Crystal & Symmetry & System & Functional & Remark & Theoretical band gap [eV] & experiment \\
\hline
P-phase NbNaO3 & Pbcm, no. 57 & using the r²SCAN-relaxed structure & G0W0@PBE & - & 4.1 & band gap 3.4 eV (photoconductivity) \\
Zn3P2S8 & P-4n2, no. 118 & - & AM05 & - & 2.3 & band gap 3.12 eV (optical) \\
Cs2NaBiCl6 & Fm-3m & on the r2SCAN+rVV10 structure & QSGW with the vertex & - & 6.4 & optical gap 3.1 eV (powder, diffuse reflectance) \\
InSb2Se4Br & C2/m & - & vdW-DF3-opt2 & - & 0.9 & band gap 1.35 eV (UV-vis diffuse reflectance) \\
Cu3PS4 & Pmn2_1, no. 31 & using the r²SCAN-relaxed structure & B3LYP & - & 2.6 & - \\
B3 BeS & - & using the r²SCAN-relaxed structure & CAM-B3LYP & - & 7.1 & band gap 5.5 eV \\
Mo2FeRbO8 & P-3m1, no. 164 & - & HSEsol & - & 3.9 & - \\
zincospiroffite (Zn2Te3O8) & - & - & BLYP & it relaxed far from the starting structure & 3.4 & band gap 3.75 eV (single crystal, optical absorption) \\
tetragonal FeTe & P4/nmm, no. 129 & - & optB88-vdW & - & 0.0 & - \\
Hg3Se2Br2 & C2/m, no. 12 & based on the r²SCAN-rVV10 crystal structure & G0W0@PBE & - & 2.4 & band gap 2.22 eV (direct) \\
weissbergite (TlSbS2) & - & based on the r²SCAN-rVV10 crystal structure & DD-r2SCANH with spin-orbit coupling & - & 2.0 & band gap 1.67 eV (direct) \\
xenotime YPO4 & - & - & GGA-PBE & - & 5.9 & optical gap 8.55 eV (powder, 7 K, exciton peak in VUV luminescence excitation spectrum) \\